First-principles data

According to r2SCAN, ZrNiP2 [Pnma, no. 62] has a mean Bader basin volume (Zr) of 13.2 Å³, a mean Bader basin volume (Ni) of 11.1 Å³ and a mean Bader basin volume (P) of 18.3 Å³.

At the r2SCAN level, Ni8Pt6Ga [P-1, no. 2] shows an energy of formation of -0.16 eV per atom.

According to r2SCAN, Ba3BiRu2O9 [P-3m1, no. 164] has a volume of 14.4 Å³ per atom. When Ba3BiRu2O9 (C2/c) is measured, the volume is 15.02 Å³/atom (293 K, diffraction).

According to r²SCAN+U shifted to the HSE06 gap, Cd2MnNpO6 [R-3] has a calculated onset above band gap of 0.28 eV, an onset of direct absorption at 10 per μm of 2.14 eV, a direct absorption at 589 nm of 4.9 per μm and an efficiency of an ideal solar cell 0.5 μm thick by direct absorption of 17.7 %.

According to r²SCAN+rVV10, Ga7Te10 [R32] has a distance to the next valence band of 0.10 eV.

At the r2SCAN level, potassium tetrahydrogallate [P42/nmc, no. 137] shows a nearest neighbours (Ga–H) of 1.58 Å and a nearest neighbours (K–H) of 2.90 Å.

At the r2SCAN level, Fe2PtCu [Cmmm, no. 65] shows an interband ε2 (3 eV) of 14 and an interband ε2 (5 eV) of 7.1.

At the r²SCAN+rVV10 level, Ca3PbBr6Cl2 [C2/m, no. 12] shows an energy of formation of -2.08 eV per atom.

According to r2SCAN, NaI3O8 [P-4, no. 81] has an elastic constant (C16) of -0.8 GPa.

According to r2SCAN, BaSnO2 [P21/c, no. 14] has a bulk modulus of 52 GPa.

At the r2SCAN level, ScHf4Co5 [P4/mmm] shows a states at the Fermi level per eV per atom of its element (Sc 3d) of 0.32, a states at the Fermi level per eV per atom of its element (Hf 5d) of 0.40 and a states at the Fermi level per eV per atom of its element (Co 3d) of 0.15.

At the r2SCAN level, MnGa [I4/mmm, no. 139] shows a states at the Fermi level per eV per atom of its element (Mn 3d) of 0.62, a states at the Fermi level per eV per atom of its element (Ga 4s) of 0.060 and a states at the Fermi level per eV per atom of its element (Ga 4p) of 0.43.

At the r2SCAN level, Ca5AuZn2 [I4/mcm] shows a states at the Fermi level per eV per atom of its element (Ca 3d) of 0.75, a states at the Fermi level per eV per atom of its element (Au 5d) of 0.038 and a states at the Fermi level per eV per atom of its element (Zn 3d) of 0.007.

At the r2SCAN level, Ca2CuBe2P3 [P63/mmc, no. 194] shows an interband ε2 (0.5 eV) of 0.01, an interband ε2 (0.75 eV) of 0.00, an interband ε2 (1 eV) of 0.00, an interband ε2 (1.25 eV) of 0.12, an interband ε2 (1.5 eV) of 0.34 and an interband ε2 (2 eV) of 1.6.

At the r2SCAN level, Y3PtSi3 [Imm2, no. 44] shows a plasma frequency of 2.69 eV, a rms Fermi velocity of 3.05 ×10⁵ m/s, a resistivity times mean free path of 22.2 ×10⁻¹⁶ Ω m², a lowest plasma frequency of 1.78 eV, a highest plasma frequency of 3.26 eV and a resistivity times mean free path along best axis of 16.2 ×10⁻¹⁶ Ω m².

At the r²SCAN+U level, NiFe3V2(PO4)6 [P1] shows a site moments (Ni) of 1.69 μB.

At the r2SCAN level, Zr3InN [P4/mbm, no. 127] shows a colour CIELAB (L*) of 78, a colour CIELAB (a*) of -1, a colour CIELAB (b*) of 3 and a colour CIELAB (C*) of 3.

According to r2SCAN, Fe4AlGe [C2/m, no. 12] has a magnetisation of 1.57 T and a spin polarisation at Fermi level of -30 %.

According to r²SCAN+rVV10, KGdHgSe3 [Cmcm] has an energy above hull of 32 meV/atom, a cohesive energy of 3.74 eV/atom, a density of 6.19 g/cm³ and a formation energy with spin-orbit coupling of -1.410 eV/atom.

At the r2SCAN level, Sc2Fe5C4 [Fmmm, no. 69] shows a net moment of 0.34 μB per atom.

According to r2SCAN, CrTi3S6 [P-31c, no. 163] has a quadrupole coupling size (S) of 4.86 MHz and a highest NQR line (S) of 2.57 MHz.

At the r2SCAN level, Sc5In2Bi [I4/mcm, no. 140] shows a plasma frequency of 2.02 eV, a rms Fermi velocity of 2.40 ×10⁵ m/s, a resistivity times mean free path of 30.8 ×10⁻¹⁶ Ω m², a lowest plasma frequency of 1.98 eV, a highest plasma frequency of 2.04 eV and a resistivity times mean free path along best axis of 30.8 ×10⁻¹⁶ Ω m².

At the r²SCAN+rVV10 level, Na(H2SO4)3(HSO4) [P1] shows a bulk modulus of 21 GPa.

At the r2SCAN level, ordered Ga0.2Al0.8P [Imm2, no. 44] shows a mean Bader basin volume (Ga) of 14.8 Å³, a mean Bader basin volume (Al) of 6.3 Å³ and a mean Bader basin volume (P) of 33.0 Å³.

According to r2SCAN, gadolinium hafnate [C2/m, no. 12] has a distance to the next valence band of its spin of 0.18 eV.

At the r2SCAN level, Y4Pd15Bi [P4/mmm] shows an electrons per atom (filled shells, Y 4d) of 2.0, a band centre from the Fermi level (filled shells, Y 4d) of -2.80 eV, an electrons per atom (filled shells, Pd 4d) of 9.3, a band centre from the Fermi level (filled shells, Pd 4d) of -2.63 eV, an electrons per atom (filled shells, Bi 6s) of 1.7 and a band centre from the Fermi level (filled shells, Bi 6s) of -11.32 eV.

According to r2SCAN, Ba2Mg3GaGe4 [P-4m2, no. 115] has a permittivity at 633 nm (ε1) of 11 and a permittivity at 633 nm (ε2) of 15.

At the HSE06 level, NiCrV4O12 [P1, no. 1] shows a calculated band gap of 1.49 eV.

According to r2SCAN, Na2Pb3HfS6 [C2/m, no. 12] has an energy of formation of -1.16 eV per atom.

According to r2SCAN, HfTa2Rh5 [Pbam, no. 55] has a states at Fermi level with spin-orbit coupling of 0.73 per eV per atom and a cohesive energy with spin-orbit coupling of 6.57 eV/atom.

According to r2SCAN, Au8Ga2Sn [C2/m, no. 12] has a volume of 19.3 Å³ per atom.

According to r2SCAN, Sc3HfGeSi7 [Pmm2, no. 25] has a quadrupole coupling size (Ge) of 43.4 MHz and a highest NQR line (Ge) of 6.93 MHz.